crystal & space group & system & observed & method & remark & result \\
\hline
ordered Hf0.75Zr0.25O2 & No. 111 & -2.25% isotropic strain within the (001) plane & - & PBE & doubtful & directionally averaged hole effective mass (harmonic mean) 1.312 m_e \\
Pb2SnTiO6 & Pmm2 & - & - & SevenNet-0 (machine-learned potential) & - & mean atomic volume 15 Å^3/atom \\
Sn2HfSiO8 & No. 5 & constrained to the Sn2GeSiO8 lattice & - & HSE06@PBE & - & calculated E_gap 4.7 eV \\
Mo2P3F3 & Cmmm & at 3 GPa & - & PBE & - & calculated E_gap 0.0 eV \\
Ti2Nb5 & C2/m & -2% biaxial strain in the (001) plane & - & PBE & - & calculated E_gap 0.0 eV \\
SnCSi6 & No. 111 & +1.5% strain applied along the [001] axis & - & rSCAN & - & mean atomic volume 19 Å^3/atom \\
ordered WSi0.5Ge0.5 & No. 47 & - & - & PBE+SOC & - & near-Fermi-level density of states (DOS, window half-width ≈ 0.2 eV) 0.671 states/eV per atom; ⟨vF⟩ 6.021 10⁵ m/s \\
L10 CuNi & P4/mmm & +3% uniaxial strain along [100], other dimensions held & - & PET-MAD-S 1.6 (machine-learned potential) & - & ΔE vs. the undeformed cell 8.517 meV/atom; uniaxial tensile stress (negative in compression) 8.010 GPa \\
Pb2Si3C5 & No. 160 & - & - & PET-OMAD-S (machine-learned potential) & - & lowest zone-centre optic mode frequency (negative when imaginary) 43.09 cm-1 \\
ScGa2AlO6 & No. 8 & +1.5% isotropic strain within the (001) plane & - & MACE-MPA-0 (machine-learned potential) & - & ΔE vs. the undeformed cell 4.864 meV/atom; mean in-plane stress σ∥ (positive = tensile) 4.599 GPa \\
monoclinic WO3 & No. 14 & +2% isotropic strain within the (001) plane & unstrained WO3 (P21/c): volume = 13.24 Å³/atom (diffraction) & PBEsol & - & mean atomic volume 14 Å^3/atom \\
BaIn2P2 & P63/mmc & - & - & PBEsol & without LO-TO splitting & highest-frequency Γ mode without LO–TO splitting 263 cm-1 \\